compound; symmetry; system; theory; remark; result; lab value
ZnH2O2; -; neutral vacancy on the oxygen sublattice (VO) in a sheet, 35-atom supercell, referenced to the pure elements; DFT-LDA; doubtful: it includes the strain energy of another functional's geometry; ΔE_f 3.89 eV; -
Sc4SeTe2S3; -; two-dimensional (2D) nanosheet; HSEsol; doubtful: it includes the strain energy of another functional's geometry; ΔE_mix vs. isostructural 2D Sc4SeTe5 and 2D Sc4SeS5 55.69 meV atom⁻¹; -
Cd2Zn2Se3Te (010); #8; 4.2 Å thick; PBE+D3; -; E_vac − E_CBM 3.36 eV; -
InSb (110); -; 9.2 Å thick; DFT (PBE); -; E_vac − E_CBM 3.70 eV; electron affinity 4.59 eV (single crystal, (110) face, photoelectric threshold minus gap)
rock-salt RbH (110); -; 8.4 Å thick; PET-OMAD-S (machine-learned potential); -; surface energy σ 0.25 J/m²; -
Mg3Sb2; P-3m1; under -1.5% of biaxial strain in the (0001) plane; DFT (PBEsol); -; "cell length a 4.484 Å; c lattice constant 7.237 Å"; unstrained Mg3Sb2 (P-3m1): a = 4.564, c = 7.231 Å (polycrystal, powder X-ray diffraction)
NaInSe2; #166; neutral copper in an interstitial position (Cu_i), 28-site supercell; DFT (PBE); -; "theoretical widest gap in the density of states around E_F 0.790 eV; theoretical energy separation between the highest filled and lowest empty states 0.000 eV"; -
RbScO2 (11-20); #166; 8.0 Å thick; DFT-LDA; -; E_vac − E_CBM 1.36 eV; -
GaAl3N4 (11-20); #166; 5.8 Å thick; SevenNet-0 (machine-learned potential); -; surface energy σ 2.66 J/m²; -
TaNbC2; #187; -; revPBE; -; D(E) averaged from about 0.4 eV below to about 0.4 eV above E_F 0.395 states/eV per atom; -
CdHg2ZnTe4; Pmm2; As substituting for Te (next to 2 Hg and 2 Zn), 25% As; PBE+D3(BJ); -; theoretical energy separation between the highest filled and lowest empty states 0.000 eV; -
WP; #187; sulfur dopant on a phosphorus site (SP), S doping level: 25%; vdW-DF-C09; -; D(E) averaged from about 0.4 eV below to about 0.4 eV above E_F 0.381 states/eV per atom; -